[MS2] TiCo2Si (Fm-3m): magnetic moment = 0.50 μB per atom [measured: saturation moment per atom 0.49 μB (L2_1)]
[r2SCAN] monoclinic Fe6La3SiGe2 (C2/m): magnetic moment = 0.95 μB per atom
[WC] tetragonal CrV3 (P4/mmm), keeping the Ta3Cr lattice (remark: doubtful): magnetic moment = 0.01 μB per atom
[PBEsol] cubic Fe4MoSc (F-43m): magnetic moment = 0.80 μB per atom
[HSE06] L10 iron platinum, keeping the RuPt lattice: magnetic moment = 1.84 μB per atom [measured: unstrained FePt (P4/mmm): net moment 1.7 μB/atom]
[HSEsol] Pt8NiPd (P4/m), +1.6% biaxial strain in the (001) plane: magnetic moment = 0.51 μB per atom
[PBEsol] trigonal MnLaSbO6 (P312), biaxial ε_∥ = -3%, (10-10) plane: magnetic moment = 0.33 μB per atom
[rMS-RPBEl] orthorhombic NiCo3Nb2Si4 (C222): magnetic moment = 0.05 μB per atom
[HISS] tetragonal MnAgCuSiTe4 (I-4): magnetic moment = 0.62 μB per atom
[r2SCAN] orthorhombic MnTiBaAs2O (Pmmm): magnetic moment = 0.57 μB per atom
[BEEF-vdW] FeIr2Cd3 (P4/mmm), on the lattice of FeIr2Al3: magnetic moment = 0.41 μB per atom
[LAK] trigonal RuOsCaO6 (P312): magnetic moment = 0.00 μB per atom
[WC] hexagonal CoTiGe (P-62m), +3.6% biaxial strain parallel to (0001), zero out-of-plane strain: magnetic moment = 0.15 μB per atom
[HSE06] tetragonal NiPd3Mn4 (P4/mmm): magnetic moment = 2.38 μB per atom
[HISS] FeZn3Te4 (P-42m): magnetic moment = 0.00 μB per atom
[r²SCAN0] KGdTe2 (R-3m), -0.8% uniaxial strain along [0001]: magnetic moment = 1.75 μB per atom
[HSE06] tetragonal CoFe2Ge (P4/mmm): magnetic moment = 1.98 μB per atom [measured: CoFe2Ge (F-43m): saturation moment per atom 1.35 μB (polycrystal, 5 K, SQUID magnetometry at 5 T)]
[r2SCAN] Mo4Se3 (R-3m), on the lattice of Bi4Se3: magnetic moment = 0.86 μB per atom
[AM05] tetragonal Al2PdIr2FeTi2 (P-4m2): magnetic moment = 0.07 μB per atom
[HSE06] CaFeO2 (P4/mmm), on the lattice of CaCuO2: magnetic moment = 1.00 μB per atom
[LDA] cubic Mn4ZrSc (F-43m): magnetic moment = 0.24 μB per atom
[r²SCAN+rVV10] cubic CuKCs2F6 (Fm-3m), biaxial ε_∥ = -2.4%, (111) plane: magnetic moment = 0.20 μB per atom
[LDA+SOC] hexagonal vanadium(II) selenide (VSe) (P63/mmc) (remark: not the ground state): magnetic moment = 1.15 μB per atom
[r2SCAN] trigonal Fe7Pd2 (P-31m): magnetic moment = 2.36 μB per atom